Computed values

Formula	Symmetry	Case	Method	Remark	Result	experiment
Pd3Au	I4/mmm, No. 139	-	DFT-r2SCAN	-	direction-averaged Drude plasma frequency 5.170 eV; free-carrier plasma energy in the ab plane 5.367 eV; intraband plasma frequency ωp (E ∥ c) 4.752 eV; directionally averaged resistivity–mean free path product 7.969 10⁻¹⁶ Ω m²; ρ0λ within the basal plane 7.897 10⁻¹⁶ Ω m²; ρ0λ along c 8.117 10⁻¹⁶ Ω m²	-
Cu2PS4	I-42m	+2.4% biaxial strain in the (001) plane, other dimensions held	DFT-HSE06	doubtful: it relaxed to a cell whose proportions differ from the given one's by over 8%	DOS within ~0.2 eV of EF 0.570 states/eV per atom; energy relative to the unstrained structure 6.845 meV per atom; average in-plane stress (tensile positive) 2.217 GPa	-
HfSn3SSe7	P3m1, No. 156	-	rVV10	-	theoretical band gap 0.36 eV	-
MgHgGe2As4	I-4	-	DFT-HSE06	-	theoretical band gap 0.64 eV	-
Hf2AgCu	P4mm, No. 99	-	rVV10	-	theoretical band gap 0.00 eV	-
MgGeSb2	I-42d	at 1.5 GPa	MS-B86bl	-	volume 31.1 A^3/atom	-
CsIrSe2	P63/mmc, No. 194	-	PET-MAD-S 1.6 (machine-learned potential)	-	bulk modulus B0 60 GPa	-
InGaO2	R-3m	-	DFT-r2SCAN	-	DOS within ~0.4 eV of EF 0.040 states/eV per atom; highest Gamma-point phonon wavenumber of the calculated cell 639.2 cm-1	-
BaCdLa2O5	Immm, No. 71	-	vdW-DF-cx	-	electron band mass 0.81 mₑ	-
HfNb2AlC4	Pmmm	-	PET-OMAD-S (machine-learned potential)	without LO-TO splitting	top zone-centre optical mode 697 cm-1	-
ilmenite-type zinc metastannate	-	under uniaxial strain of +3.6% in the [0001] direction	HISS	-	theoretical band gap 4.61 eV	unstrained ZnSnO3 (R-3): optical gap 3.7 eV (at an unstated temperature, by optical absorption)
Nb5Pb3	Cmmm, No. 65	-	DFT-PBEsol	-	lowest q = 0 optical phonon frequency ν_opt (minus sign if imaginary) 51.75 cm-1	-
Na3Ta2BiO9	P-3m1, No. 164	-	optB88-vdW	doubtful: it includes the strain energy of another functional's geometry	ΔHf -2.33 eV/atom	-
MgCu2Sn2	C2/m, No. 12	-	MGGAC	-	theoretical band gap 0.00 eV	-
PdGaAl	F-43m	-	r2SCAN+rVV10	-	ΔHf -0.54 eV/atom	-
TaGa2Al	I-4m2, No. 119	-	SevenNet-l3i5 (machine-learned potential)	without LO-TO splitting	top zone-centre optical mode 262 cm-1	-
ZrRuNiZn	Pmmm, No. 47	-	PET-OMat-S (machine-learned potential)	without LO-TO splitting	top zone-centre optical mode 233 cm-1	-
HfZrMoPt	P4mm, No. 99	-	DFT-PBEsol	-	elastic Debye temperature θD 284.2 K	-
sodium hydrosulfide (NaHS)	I4/m, No. 87	biaxially strained by -2.4% in the (001) plane	DFT-PBEsol	-	theoretical band gap 2.79 eV	-
ordered ScAl0.25In0.75O3	P-1, No. 2	-	DFT-r2SCAN	-	volume 11.3 A^3/atom	-
CsLaS2	P63/mmc	on the lattice of CsTbS2	SevenNet-l3i5 (machine-learned potential)	-	lowest q = 0 optical phonon frequency ν_opt (minus sign if imaginary) 38.37 cm-1	-
SrCaMgSe3	C2/c, No. 15	-	AM05	doubtful: the cell and its end members may not have kept one structure	mixing enthalpy with respect to Immm Ca2MgSe3 and Immm Sr2MgSe3 7.498 meV per atom	-
magnesium orthosilicate (Mg2SiO4)	Cmc21, No. 36	under an applied pressure of 20 GPa	r2SCAN+D3(BJ)	-	average high-frequency dielectric constant 3.030; directionally averaged long-wavelength refractive index 1.741	Mg2SiO4 (olivine) at ambient pressure: refractive index 1.651 (at 589 nm, mean index)
In3AlAs2P2	P3m1	-	PET-OMat-S (machine-learned potential)	without LO-TO splitting	top zone-centre optical mode 344 cm-1	-